Simulation summary

kagome metal Bi5Ti3Cs
functional: revPBE+D3
effective isotropic shear modulus μ: 20.9 GPa
polycrystalline elastic modulus E: 52.6 GPa
Poisson coefficient ν in the isotropic approximation: 0.258
stiffness matrix element C11: 97.5 GPa
stiffness matrix element C12: 41.3 GPa
stiffness matrix element C13: 16.8 GPa

rock-salt YbS (Fm-3m)
functional: PBE0
effective isotropic shear modulus μ: 45.0 GPa
polycrystalline elastic modulus E: 107 GPa
Poisson coefficient ν in the isotropic approximation: 0.194
stiffness matrix element C11: 142 GPa
stiffness matrix element C12: 16.9 GPa
stiffness matrix element C13: 16.9 GPa

γ-CuBr (F-43m)
functional: revPBE+D3
effective isotropic shear modulus μ: 8.56 GPa
polycrystalline elastic modulus E: 24.4 GPa
Poisson coefficient ν in the isotropic approximation: 0.422
stiffness matrix element C11: 57.7 GPa
stiffness matrix element C12: 48.9 GPa
stiffness matrix element C13: 48.9 GPa
lab value: C11 43.5 GPa, C12 34.9 GPa

cubic scandium(III) oxide (Ia-3, cubic)
functional: SCAN
effective isotropic shear modulus μ: 87.0 GPa
polycrystalline elastic modulus E: 226 GPa
Poisson coefficient ν in the isotropic approximation: 0.296
stiffness matrix element C11: 291 GPa
stiffness matrix element C12: 131 GPa
stiffness matrix element C13: 131 GPa
lab value: shear modulus 90.52 GPa (sonic resonance), Young's modulus 229 GPa (powder, sonic resonance), Poisson's ratio 0.288 (polycrystal, 99.8% dense, ultrasonic pulse-echo)

CaF2 (Fm-3m)
functional: r²SCAN+D4
effective isotropic shear modulus μ: 44.8 GPa
polycrystalline elastic modulus E: 116 GPa
Poisson coefficient ν in the isotropic approximation: 0.288
stiffness matrix element C11: 174 GPa
stiffness matrix element C12: 49.6 GPa
stiffness matrix element C13: 49.6 GPa
lab value: shear modulus 42.5 GPa (fluorite), Young's modulus 108 GPa (cubic, polycrystal, 293 K), Poisson's ratio 0.29 (fluorite, isotropic polycrystal average), C11 164.4 GPa (single crystal, 293 K, ultrasonic), C12 44.51 GPa (single crystal, 300 K)

rock-salt KCl (Fm-3m)
functional: PBE+D3
effective isotropic shear modulus μ: 10.1 GPa
polycrystalline elastic modulus E: 25.7 GPa
Poisson coefficient ν in the isotropic approximation: 0.274
stiffness matrix element C11: 46.1 GPa
stiffness matrix element C12: 5.3 GPa
stiffness matrix element C13: 5.3 GPa
lab value: shear modulus 9.44 GPa (rock salt, 295 K, Hill average from single-crystal elastic constants, ultrasonic pulse), Young's modulus 25 GPa (cubic, polycrystal, 293 K), Poisson's ratio 0.279 (295 K, Voigt-Reuss-Hill average of measured elastic constants), C11 40.8 GPa (295 K), C12 6.98 GPa (single crystal, 295 K)

RuB2-type osmium diboride
functional: revTPSS
effective isotropic shear modulus μ: 180 GPa
polycrystalline elastic modulus E: 459 GPa
Poisson coefficient ν in the isotropic approximation: 0.272
stiffness matrix element C11: 579 GPa
stiffness matrix element C12: 195 GPa
stiffness matrix element C13: 133 GPa
lab value: Young's modulus 410 GPa

Tl (P63/mmc)
functional: optB86b-vdW
effective isotropic shear modulus μ: 7.03 GPa
polycrystalline elastic modulus E: 19.7 GPa
Poisson coefficient ν in the isotropic approximation: 0.401
stiffness matrix element C11: 39.5 GPa
stiffness matrix element C12: 30.9 GPa
stiffness matrix element C13: 25.7 GPa
lab value: shear modulus 2.8 GPa (hexagonal), Young's modulus 8.3 GPa, Poisson's ratio 0.45 (polycrystal, 295 K), C11 40.83 GPa (alpha, hcp, single crystal, 295 K, adiabatic), C12 36.6 GPa (hexagonal, single crystal, 298 K), C13 29 GPa (single crystal, 300 K, ultrasonic pulse-echo)

germanium
functional: SCAN
effective isotropic shear modulus μ: 54.1 GPa
polycrystalline elastic modulus E: 130 GPa
Poisson coefficient ν in the isotropic approximation: 0.201
stiffness matrix element C11: 125 GPa
stiffness matrix element C12: 46.1 GPa
stiffness matrix element C13: 46.1 GPa
lab value: shear modulus 54.5 GPa (isotropic aggregate from single-crystal elastic constants), Young's modulus 132 GPa, Poisson's ratio 0.207 (isotropic average of measured elastic constants), C11 131.5 GPa (298 K), C12 48.3 GPa (single crystal, 300 K)

Na2Mg(CO3)2 (R-3)
functional: r2SCAN meta-GGA
effective isotropic shear modulus μ: 41.5 GPa
polycrystalline elastic modulus E: 105 GPa
Poisson coefficient ν in the isotropic approximation: 0.270
stiffness matrix element C11: 186 GPa
stiffness matrix element C12: 49.2 GPa
stiffness matrix element C13: 34.0 GPa

B2 CdTm
functional: r²SCAN+rVV10
effective isotropic shear modulus μ: 34.0 GPa
polycrystalline elastic modulus E: 87.6 GPa
Poisson coefficient ν in the isotropic approximation: 0.290
stiffness matrix element C11: 92.1 GPa
stiffness matrix element C12: 58.4 GPa
stiffness matrix element C13: 58.4 GPa

Be3Mn4Si3O12S (P-43n)
functional: GGA-PBE
effective isotropic shear modulus μ: 44.2 GPa
polycrystalline elastic modulus E: 117 GPa
Poisson coefficient ν in the isotropic approximation: 0.324
stiffness matrix element C11: 157 GPa
stiffness matrix element C12: 87.7 GPa
stiffness matrix element C13: 87.7 GPa

half-Heusler titanium cobalt antimonide
functional: B3LYP
effective isotropic shear modulus μ: 76.1 GPa
polycrystalline elastic modulus E: 194 GPa
Poisson coefficient ν in the isotropic approximation: 0.276
stiffness matrix element C11: 267 GPa
stiffness matrix element C12: 84.0 GPa
stiffness matrix element C13: 84.0 GPa
lab value: Young's modulus 196 GPa (sound velocities)

eskolaite (chromic oxide)
functional: r²SCAN+D4
effective isotropic shear modulus μ: 119 GPa
polycrystalline elastic modulus E: 306 GPa
Poisson coefficient ν in the isotropic approximation: 0.286
stiffness matrix element C11: 370 GPa
stiffness matrix element C12: 155 GPa
stiffness matrix element C13: 184 GPa
lab value: shear modulus 123.2 GPa (eskolaite, single crystal, 298 K, isotropic average), Young's modulus 276 GPa (probably elevated), Poisson's ratio 0.266 (isotropic average of measured elastic constants), C11 374 GPa (single crystal), C12 148 GPa (eskolaite, 298 K), C13 175 GPa (single crystal)

2H-molybdenum(IV) selenide (P63/mmc, hexagonal)
functional: r²SCANh
effective isotropic shear modulus μ: 26.2 GPa
polycrystalline elastic modulus E: 63.5 GPa
Poisson coefficient ν in the isotropic approximation: 0.210
stiffness matrix element C11: 181 GPa
stiffness matrix element C12: 44.7 GPa
stiffness matrix element C13: 5.1 GPa
lab value: C11 191 GPa (single crystal, micro-Brillouin light scattering), C12 49 GPa (single crystal, micro-Brillouin light scattering)

hcp osmium
functional: r²SCAN+rVV10
effective isotropic shear modulus μ: 288 GPa
polycrystalline elastic modulus E: 710 GPa
Poisson coefficient ν in the isotropic approximation: 0.232
stiffness matrix element C11: 809 GPa
stiffness matrix element C12: 247 GPa
stiffness matrix element C13: 240 GPa
lab value: shear modulus 275.2 GPa (single crystal, Hill average of measured single-crystal constants), Young's modulus 675.2 GPa (single crystal, Hill average of measured single-crystal constants), Poisson's ratio 0.25 (hcp), C11 749.5 GPa (single crystal, 300 K), C12 229.9 GPa (single crystal, 300 K), C13 217.8 GPa (single crystal, 300 K)

lutetium manganite (P63cm, hexagonal)
functional: r2SCAN meta-GGA
effective isotropic shear modulus μ: 80.5 GPa
polycrystalline elastic modulus E: 210 GPa
Poisson coefficient ν in the isotropic approximation: 0.303
stiffness matrix element C11: 241 GPa
stiffness matrix element C12: 125 GPa
stiffness matrix element C13: 133 GPa

B2 AgMg (Pm-3m, cubic)
functional: rVV10
effective isotropic shear modulus μ: 27.7 GPa
polycrystalline elastic modulus E: 72.8 GPa
Poisson coefficient ν in the isotropic approximation: 0.316
stiffness matrix element C11: 83.0 GPa
stiffness matrix element C12: 57.2 GPa
stiffness matrix element C13: 57.2 GPa
lab value: C11 87.2 GPa (beta', single crystal, 77 K), C12 56 GPa (B2, single crystal, 298 K)

sinoite (disilicon dinitride oxide)
functional: MS2
effective isotropic shear modulus μ: 99.6 GPa
polycrystalline elastic modulus E: 238 GPa
Poisson coefficient ν in the isotropic approximation: 0.197
stiffness matrix element C11: 312 GPa
stiffness matrix element C12: 74.2 GPa
stiffness matrix element C13: 47.8 GPa
lab value: shear modulus 92 GPa (ceramic, hot-pressed), Young's modulus 222 GPa (ceramic, hot pressed with 5 wt% MgO, 99% dense), Poisson's ratio 0.2 (ceramic, hot pressed with 5 wt% MgO, 99% dense)

L12 Rh3Zr
functional: revPBE
effective isotropic shear modulus μ: 108 GPa
polycrystalline elastic modulus E: 275 GPa
Poisson coefficient ν in the isotropic approximation: 0.273
stiffness matrix element C11: 304 GPa
stiffness matrix element C12: 151 GPa
stiffness matrix element C13: 151 GPa

rutile germanium oxide
functional: rVV10
effective isotropic shear modulus μ: 114 GPa
polycrystalline elastic modulus E: 288 GPa
Poisson coefficient ν in the isotropic approximation: 0.258
stiffness matrix element C11: 247 GPa
stiffness matrix element C12: 152 GPa
stiffness matrix element C13: 144 GPa
lab value: shear modulus 150 GPa (tetragonal), Young's modulus 378 GPa (tetragonal, isotropic average), Poisson's ratio 0.26 (tetragonal, isotropic average), C11 337.2 GPa (rutile structure, 298 K), C12 188.2 GPa (single crystal, ultrasonics), C13 187.4 GPa (single crystal, ultrasonics)

rock-salt CsH (Fm-3m)
functional: r²SCANh
effective isotropic shear modulus μ: 6.72 GPa
polycrystalline elastic modulus E: 16.4 GPa
Poisson coefficient ν in the isotropic approximation: 0.221
stiffness matrix element C11: 24.7 GPa
stiffness matrix element C12: 2.3 GPa
stiffness matrix element C13: 2.3 GPa

211 MAX phase AlNb2C
functional: HSE06+D3
effective isotropic shear modulus μ: 134 GPa
polycrystalline elastic modulus E: 330 GPa
Poisson coefficient ν in the isotropic approximation: 0.234
stiffness matrix element C11: 356 GPa
stiffness matrix element C12: 124 GPa
stiffness matrix element C13: 137 GPa
lab value: shear modulus 117 GPa, Young's modulus 286 GPa (polycrystal, ultrasonic speeds of sound), Poisson's ratio 0.21 (polycrystal, ultrasonic speeds of sound)

zinc-blende GaSb (F-43m)
functional: optB86b-vdW
effective isotropic shear modulus μ: 29.3 GPa
polycrystalline elastic modulus E: 72.9 GPa
Poisson coefficient ν in the isotropic approximation: 0.245
stiffness matrix element C11: 74.8 GPa
stiffness matrix element C12: 34.1 GPa
stiffness matrix element C13: 34.1 GPa
lab value: shear modulus 34 GPa (polycrystal, 298 K), Young's modulus 76 GPa (cubic, 298 K), Poisson's ratio 0.248 (isotropic average of measured elastic constants), C11 88.4 GPa (at 298 K, from ultrasonic wave velocities), C12 41.43 GPa (zinc blende)

B1 zirconium mononitride
functional: r²SCAN0
effective isotropic shear modulus μ: 168 GPa
polycrystalline elastic modulus E: 421 GPa
Poisson coefficient ν in the isotropic approximation: 0.251
stiffness matrix element C11: 592 GPa
stiffness matrix element C12: 127 GPa
stiffness matrix element C13: 127 GPa
lab value: shear modulus 160 GPa, Young's modulus 510 GPa (fcc), Poisson's ratio 0.26, C11 471 GPa (rock salt), C12 88 GPa (rock salt)

Bi2Ge3O9 (P63/m)
functional: revPBE
effective isotropic shear modulus μ: 23.4 GPa
polycrystalline elastic modulus E: 53.1 GPa
Poisson coefficient ν in the isotropic approximation: 0.136
stiffness matrix element C11: 67.5 GPa
stiffness matrix element C12: 1.3 GPa
stiffness matrix element C13: 9.5 GPa

B1 ytterbium monoarsenide
functional: revPBE+D3
effective isotropic shear modulus μ: 34.1 GPa
polycrystalline elastic modulus E: 87.2 GPa
Poisson coefficient ν in the isotropic approximation: 0.278
stiffness matrix element C11: 179 GPa
stiffness matrix element C12: 8.4 GPa
stiffness matrix element C13: 8.4 GPa
lab value: C11 250.5 GPa (NaCl structure, single crystal, Brillouin scattering), C12 147.8 GPa (NaCl structure, single crystal, Brillouin scattering)

CsH2PO4 (P21/m)
functional: PBE0
effective isotropic shear modulus μ: 9.22 GPa
polycrystalline elastic modulus E: 24.2 GPa
Poisson coefficient ν in the isotropic approximation: 0.314
stiffness matrix element C11: 81.1 GPa
stiffness matrix element C12: 8.7 GPa
stiffness matrix element C13: 9.8 GPa

gahnite (zinc aluminate)
functional: BLYP
effective isotropic shear modulus μ: 102 GPa
polycrystalline elastic modulus E: 256 GPa
Poisson coefficient ν in the isotropic approximation: 0.262
stiffness matrix element C11: 266 GPa
stiffness matrix element C12: 137 GPa
stiffness matrix element C13: 137 GPa
lab value: shear modulus 95.1 GPa (gahnite, Voigt-Reuss-Hill average, Brillouin scattering), Young's modulus 282 GPa (polycrystal), C11 295 GPa (spinel, single crystal, 298 K, Brillouin scattering), C12 163 GPa (spinel, single crystal, 298 K, Brillouin scattering)

rock-salt potassium bromide (Fm-3m, cubic)
functional: r2SCAN meta-GGA
effective isotropic shear modulus μ: 8.68 GPa
stiffness matrix element C11: 38.8 GPa
stiffness matrix element C33: 38.8 GPa
lab value: shear modulus 7.2 GPa (rocksalt), C11 34.6 GPa (adiabatic)

chalcopyrite ZGP
functional: rVV10
effective isotropic shear modulus μ: 47.6 GPa
polycrystalline elastic modulus E: 117 GPa
Poisson coefficient ν in the isotropic approximation: 0.231
stiffness matrix element C11: 117 GPa
stiffness matrix element C12: 49.9 GPa
stiffness matrix element C13: 51.2 GPa

Cs2AgBiCl6 double perovskite (Fm-3m)
functional: HSE06+D3
effective isotropic shear modulus μ: 10.7 GPa
polycrystalline elastic modulus E: 28.7 GPa
Poisson coefficient ν in the isotropic approximation: 0.336
stiffness matrix element C11: 49.3 GPa
stiffness matrix element C12: 19.0 GPa
stiffness matrix element C13: 19.0 GPa
lab value: C11 42.8 GPa (single crystal, 293 K, Brillouin light scattering), C12 21.2 GPa (single crystal, 293 K, Brillouin light scattering)